Computed values

Pd<sub>2</sub>Au<sub>16</sub>In<sub>9</sub> (Cm), middle pair | HSE06 | density of states within about 0.4 eV of the Fermi energy: 0.282 states/eV per atom
Ta4MoC4 (I4/m), (100) surface, 13.8 Å film | r2SCAN | average nearest-neighbor distance ⟨d<sub>NN</sub>⟩: 2.110 Å | film thickness t from the outermost nuclear positions: 13.28 Å | min. internuclear distance: 1.992 Å
zinc tin trioxide (Pnc2), (010) facet, 11.7 Å thick film | HSE06 | theoretical lowest direct bandgap: 2.562 eV; vs measured: bulk ZnSnO3 (R-3): band gap 3.7 eV (powder, optical absorption)
hafnium indium carbide (R3m) | r2SCAN | E<sub>form</sub>: -0.82 eV per atom
Au<sub>2</sub>AgAl (P4/mmm), (110) facet, 8.7 Å thick film | LDA (remark: doubtful: it includes the strain energy of another functional's geometry) | surface energy: 1.19 J m⁻²
ZrSn<sub>3</sub>S<sub>6</sub>Se<sub>2</sub> (P3m1), phosphorus incorporated on the sulfur sublattice (P<sub>S</sub>) (site 4 of 6), 1/18 substitution | r2SCAN+D3(BJ) | cell length a: 3.716 Å | c lattice constant: 23.82 Å | mean dopant–neighbour distance over the 3 closest atoms: 2.576 Å | relative change in mean atomic volume: -0.224 %
SrMgGe<sub>3</sub> (Cmcm), (001) facet, 8.1 Å thick film | PBEsol | average nearest-neighbor distance ⟨d<sub>NN</sub>⟩: 2.737 Å | film thickness t from the outermost nuclear positions: 6.563 Å | min. internuclear distance: 2.489 Å
lithium manganese(II) phosphate (Cmcm), neutral missing phosphorus atom (V<sub>P</sub>), 28 atoms/cell | DD-r2SCANH (remark: not the ground state; doubtful) | theoretical maximum bandgap in the neighbourhood of the Fermi energy: 1.690 eV | theoretical HOMO-LUMO gap: 1.690 eV
Rb4Mg2IClBr6 (C2/m) | PBEsol | E<sub>form</sub>: -1.76 eV per atom
MgCdSeTe (R3m) | TM | volume per atom: 30.2 Å3/atom
CaCu<sub>2</sub>Al (R-3m), (11-20) facet, 12.6 Å thick film | vdW-DF-C09 | theoretical bandgap: 0.00 eV
Sc<sub>5</sub>Si<sub>2</sub>Te<sub>2</sub> (Cmce) | PET-OMat-S (machine-learned potential) | K<sub>0</sub>: 70 GPa
Ti2Zn5Si (Pbam), (100) surface, 8.2 Å film | rev-vdW-DF2 | work function φ: 3.59 eV
PbCdSn<sub>2</sub>S<sub>4</sub> (Pm), two-dimensional structure, 2-layer | r2SCAN+rVV10 | cleaving energy: 0.76 J m⁻²
bismuth vanadium tetraoxide (C2) | r2SCAN+rVV10 | theoretical maximum bandgap in the neighbourhood of the Fermi energy: 3.192 eV | theoretical HOMO-LUMO gap: 3.192 eV
La<sub>3</sub>Ga<sub>4</sub> (Immm) | HSE06 | K<sub>0</sub>: 56 GPa